Calculated properties

crystal	symmetry	case	functional	remark	result	lab value
Co2 Gd2 Mn1	Immm, #71	-	HSE06	doubtful: it relaxed to a cell whose proportions differ from the given one's by over 8%	DOS near E_F (about ±0.2 eV) 0.552 states/eV per atom; DOS spin polarization near E_F 19.80 %; maximum atom-resolved spin moment 7.558 μ_B	-
Li2 O4 Rb2 Th1	C2/m, #12	+1.5% (010) biaxial strain	r²SCAN	-	lowest zone-centre optic mode frequency (negative when imaginary) 40.46 1/cm; mean clamped-ion dielectric constant 3.183; directionally averaged long-wavelength refractive index 1.784	-
O6 Pb1 Ru1 Sc2	R3, #146	-	LDA+SOC	-	calculated energy band gap 0.00 eV	-
Co1 Ge2 Ni1 Si2	R3̄m, #166	-	RPA@r2SCAN	-	E_form -0.17 eV per atom	-
Ga1 K1 Te2	I4/mcm, #140	-	PET-MAD-S 1.6 (machine-learned potential)	-	E_form -0.87 eV per atom	-
Cr1 F3 O3 Rb3	R3, #146	-	PBEsol	-	electron effective mass m* 2.98 m_0	-
SnZn4SSe4	R3m	-	r²SCAN	-	average volume per atom 24.3 Å³/atom	-
LuPd4In	F-43m	-	LAK	-	DOS near E_F (about ±0.2 eV) 0.508 states/eV per atom	-
CoSn2	I4/mcm	-	LDA	-	average volume per atom 17.2 Å³/atom	volume = 18.42 Å³/atom (diffraction)
Hg1 Mg3 S4	P4̄3m, #215	-2.25% [001] uniaxial strain, lateral dimensions fixed	MS0	-	calculated energy band gap 2.50 eV	-
BaSr2O3	P-3m1	-	PBEsol+D3(BJ)	doubtful: it includes the strain energy of another functional's geometry	E_form -2.83 eV per atom	-
Ru4 Ti1 Y3	P4/mmm, #123	-	PET-OMat-S (machine-learned potential)	-	Hill-averaged shear modulus G_H 44.95 GPa; Hill Young's modulus E_H 120.4 GPa; c11 223.4 GPa; c12 78.48 GPa; c13 77.76 GPa; c33 210.6 GPa	-
Cd1 Mg2 Te4 Zn1	Amm2, #38	-	r2SCAN+rVV10	-	electron effective mass m* 0.17 m_0	-
Sc2InAlN4	P2/m	+3.6% uniaxial strain along [100]	GW (G0W0 from r2SCAN)	-	calculated energy band gap 2.56 eV	-
SnGe	P3m1	at 4.5 GPa	HSE12s	-	lowest zone-centre optic mode frequency (negative when imaginary) 34.26 1/cm	-
Ni4 Ti1	I4/m, #87	-	EAM (force field)	-	average volume per atom 11.9 Å³/atom	-
Be2 Cl3 I1	Cm, #8	-	HSE06+D3	-	average volume per atom 28.1 Å³/atom	-
Al1 C2 Nb4 Sn1	P6̄m2, #187	-	PET-OMAD-S (machine-learned potential)	-	c44 107.7 GPa; Poisson's ratio from the Hill-averaged bulk and shear moduli 0.266; polycrystalline longitudinal sound velocity 6.083 km/s; S-wave velocity of the polycrystalline material 3.434 km/s; Debye temperature from elastic wave velocities 461.4 K	-
YC₃O₆H₃	R3m, #160	-	PBEsol	-	static k value 7.5	-
Ac1 O6 Sc1 Te1	P312, #149	-	r²SCAN	-	lattice parameter a 5.372 angstrom; c lattice constant 5.313 angstrom; crystal density 6.198 g cm⁻³; mean distance to the closest neighbouring atom 2.019 angstrom	-
Hf1 O4 Sr2	Pbam, #55	+3% (001) biaxial strain	r2SCAN+D3(BJ)-ATM	-	strain energy 20.17 meV/atom; average in-plane stress (tensile positive) 6.983 GPa	-
MoAs2	C2/m	+0.8% biaxial strain in the (001) plane	SCAN+rVV10	-	DOS near E_F (about ±0.2 eV) 0.346 states/eV per atom	-
Fe2 Mg1 P1 Si1	I4mm, #107	-	vdW-DF2	-	DOS near E_F (about ±0.2 eV) 0.815 states/eV per atom	-
Fe1 In1 Rh2	R3̄m, #166	+2% (0001) biaxial strain	PBEsol	not the ground state	magnetization M 0.00 μB per atom	-